First-principles data

Ac2Ni2Cl (P-6m2) by r2SCAN+rVV10 -> ρ 7.95 g/cc, formation energy with respect to competing phases 7 meV atom⁻¹, E_coh 4.72 eV/atom, DOS(EF) 0.75 per eV per atom
SnCd₃Se₅ (P1) by DD-RSH-CAM with spin-orbit coupling -> calculated minimum direct energy gap less the fundamental gap with the dielectric-dependent range-separated hybrid DD-RSH-CAM 0.00 eV
ReO2N (Cmcm) by HSE06 -> calculated smallest valence-to-conduction band separation at the same k-point 2.06 eV, calculated band gap with SOC 1.76 eV
niobyl phosphate (P4/n), temperature: 600 by Boltzmann equation in PET-MAD, on a structure that the potential relaxed and DFT didn't -> isotropic average of the lattice thermal conductivity κl at 600 K from MLP-based BTE calculations 3.87 W m-1 K-1, maximum directional lattice thermal conductivity κ_lat at T = 600 K (BTE with MLIP force constants) 4.01 W m-1 K-1, smallest principal value of the MLIP-based BTE lattice thermal conductivity tensor at 600 K 3.57 W m-1 K-1, κL anisotropy (max/min) at 600 K from the phonon BTE with an ML potential 1.12, orientation-averaged phonon thermal conductivity at 600 K excluding phonon-isotope scattering (BTE with MLIP force constants) 3.87 W m-1 K-1, avg. phonon linewidth/frequency (600 K, BTE, ML potential) 3.8 %
MgBF₅ (Cmc2₁) by r2SCAN+rVV10 -> ρ 2.32 g/cc, formation energy with respect to competing phases 46 meV atom⁻¹, E_coh 5.18 eV/atom
Co₂YSi₂ (I4/mmm) by r2SCAN, for the best-conducting or the mean polarisation (remark: above a zero of ε1 at 1.96 eV that is too damped to count) -> energy ħω_pl of the lowest plasma resonance (highest-conductivity or mean polarisation) 17.42 eV
niobium mononitride (R3̄m) by GGA-PBEsol -> ρ 8.47 g/cc, DOS(EF) 0.48 per eV per atom; vs observed: NbN (hexagonal): density 8.4 g/cm³
RhAgRb₂I₆ (P3̄m1) by r2SCAN+rVV10 -> lowest optic-mode frequency ω_opt,min -1 cm-1, highest zone-centre phonon wavenumber with the longitudinal-optical (LO) correction 198 cm-1
AcB₆ (Pm3̄m) by r²SCAN -> atomic volume 10.6 Å³/atom
PdAc (Cmcm) by isotropic Eliashberg theory in PBEsol -> superconducting critical temperature Tc from the isotropic Eliashberg equations 0.0 K
Zn₄RbAs₃ (P4/mmm) by HSE06 -> atomic volume 22.9 Å³/atom; vs observed: volume 22.52 Å³/atom (200 K, diffraction)
AlZnZr (Imma) by r²SCAN -> atomic volume 17.0 Å³/atom
Pr3Sc2Ga3O12 (Ia-3d) by r²SCAN -> E_f -3.18 eV/atom
Al₆Pt₃Li₂ (P3̄m1) by r²SCAN -> atomic volume 14.8 Å³/atom
PtLi₂Si (P4₂/mmc) by r2SCAN, from the optical spectrum -> plasma frequency of the conduction electrons 4.84 eV
RhYGeH (P4/nmm) by r²SCAN -> magnetic moment 0.00 μ_B/atom